First-principles data

[PBEsol] rhombohedral SrPbH6 (R-3, #148): cell volume per atom = 11.3 A^3/atom
[PBEsol] tetragonal KLiCrO4(100) (I-4, #82), 11.0 Å thick: electron affinity (EA) = 3.07 eV
[BLYP] MgCd2SSe2 (Immm), (100) surface, 7.8 Å film: electron affinity (EA) = 4.36 eV
[LDA] cubic SrSiS3 (Pm-3m, #221): cell volume per atom = 19.5 A^3/atom
[PBEsol] LaYCu2Si2, (11-20)-oriented slab, ca. 8 Å thick, in the ordered crystal's own setting, outermost Cu sites occupied by Ag: mean nearest-neighbor separation = 2.573 Å, thickness t measured between outermost atomic centres = 6.475 Å, substituent–host NN distance in the slab = 2.465 Å
[PBEsol] L12 TaRh3, Re-on-Ta substitution, sublattice concentration 1/8: substitutional energy = 2.21 eV
[HSE06] trigonal Ti3VC2P2 (P3m1, #156), W-on-vanadium substitution, sublattice concentration 1/4: D(E) averaged from about 0.4 eV below to about 0.4 eV above EF = 0.272 states/eV per atom
[HSE06] cubic Ba4ScBi3O12 (Im-3m, #229), In-on-Bi substitution, sublattice concentration 1/6: substitutional energy = -2.44 eV
[PBEsol] hexagonal Ca3AsP2 (P-62m, #189): calculated highest occupied to lowest unoccupied eigenvalue gap = 0.182 eV
[PBEsol+D4] cubic tribarium silicate (Ba3SiO5) (P-43m, #215): cell volume per atom = 17.7 A^3/atom [observed: Ba3SiO5 (I4/mcm): volume = 16.62 Å³/atom (diffraction)]
[vdW-DF-C09] monoclinic HfSnS3Te (Cm, #8): D(E) averaged from about 0.4 eV below to about 0.4 eV above EF = 0.118 states/eV per atom
[PBEsol] tetragonal Ba2CuGa7 (P4mm, #99) (remark: doubtful): D(E) averaged from about 0.4 eV below to about 0.4 eV above EF = 0.347 states/eV per atom
[HSE06] orthorhombic Hf5Co2Sb (Fmmm, #69), neutral Hf on the Co site, 32-atom supercell: D(E) averaged from about 0.4 eV below to about 0.4 eV above EF = 0.629 states/eV per atom
[HSE06] monoclinic MgZn2Se2Te(010) (Cm, #8), 8.3 Å thick: calculated VBM–CBM gap = 3.09 eV
[LDA] low cristobalite (silica), (001) face, 8.8 Å thick: electron affinity (EA) = 4.66 eV [observed: SiO2 (phase not stated): electron affinity = 0.9 eV]
[r2SCAN] trigonal In2Ga2PSb3 (P3m1, #156), neutral vacant Ga site (next to 1 P and 3 Sb), 32-atom supercell: calculated highest occupied to lowest unoccupied eigenvalue gap = 0.000 eV
[PBEsol] orthorhombic RuIr(001) (Pmma, #51), 9.4 Å thick: work function Φ = 5.45 eV
[HSEsol] monoclinic Ca3Zn2Ge4(110) (C2/m, #12), 11.7 Å thick: D(E) averaged from about 0.2 eV below to about 0.2 eV above EF = 0.224 states/eV per atom
[HSE03] monoclinic gallium tantalate (GaTaO4) (C2/m, #12), (100) face, 12.0 Å thick: ionization energy = 5.49 eV
[HSE06] rhombohedral Mg4Ta3MnN8 (R-3m, #166): D(E) averaged from about 0.4 eV below to about 0.4 eV above EF = 0.145 states/eV per atom, spin polarization ratio near the Fermi energy = -1.80 %, maximum local spin moment = 4.236 μB
[optPBE-vdW] rhombohedral Hf4TeS3H4Br4 (R3m, #160): orientationally averaged effective hole mass (harmonic average) = 0.801 m_e, energy of mixing ΔE_mix (reference states: HfSHBr and HfTeHBr, both in space group R3m) = 3.571 meV atom⁻¹
[HSE12] HfZr3S8 (R-3m): calculated VBM–CBM gap = 2.01 eV
[r2SCAN+rVV10] monoclinic Ti2CoNiPt4Al4 (Cm, #8) (remark: doubtful: the average over energy may be far from the value at the Fermi level itself, and can even change the other way): D(E) averaged from about 0.4 eV below to about 0.4 eV above EF = 0.649 states/eV per atom
[HSE06] tetragonal Cs2GeF2Cl4(100) (I4/mmm, #139), 10.5 Å thick: calculated Eg^dir = 4.620 eV